Crystal & Symmetry & Case & expt. & Method & Remark & Result \\
\hline
TiNbVIr & F-43m & (110) surface, 8.7 Å film & - & MACE-MPA-0 (machine-learned potential) & - & surface energy γ 2.26 J m⁻² \\
MnCo2Ge & Fm-3m & - & ordered moment 3.25 μB (for Mn, XMCD) & LDA & - & density of electronic states g(E) within roughly 0.4 eV on either side of the Fermi level 0.536 states/eV per atom; spin polarization ratio near the Fermi energy 23.38 %; max. atomic spin moment m$_{s}$ 2.879 Bohr magnetons \\
SnNb$_{6}$GeC$_{2}$ & #38 & - & - & r2SCAN & - & density of electronic states g(E) within roughly 0.4 eV on either side of the Fermi level 0.472 states/eV per atom; mixing enthalpy with respect to Cmcm Nb$_{3}$SnC and Cmcm Nb$_{3}$GeC 10.20 meV atom⁻¹ \\
Zn$_{5}$La$_{4}$Ca & #123 & - & - & HSE06 & - & computed band-gap energy 0.00 eV \\
Al$_{4}$Cu$_{2}$Ag & #107 & - & - & PBEsol & - & density of electronic states g(E) within roughly 0.2 eV on either side of the Fermi level 0.335 states/eV per atom \\
WVTaSi$_{6}$ & #42 & (010) surface, 15.8 Å thick film & - & WC & doubtful: it includes the strain energy of another functional's geometry & surface energy γ 2.38 J m⁻² \\
Co$_{13}$V$_{3}$ & #38 & neutral cobalt-site vacancy (site 7 of 7), 32-site supercell & - & PBEsol & doubtful & average outward movement of the atoms coordinating the defect site -0.038 Å; largest host-atom relaxation distance 0.181 Å \\
Cu2CdSiS2Se2 & Fmm2 & (110) surface, 11.1 Å film & - & BEEF-vdW & doubtful: it includes the strain energy of another functional's geometry & surface energy γ 0.56 J m⁻² \\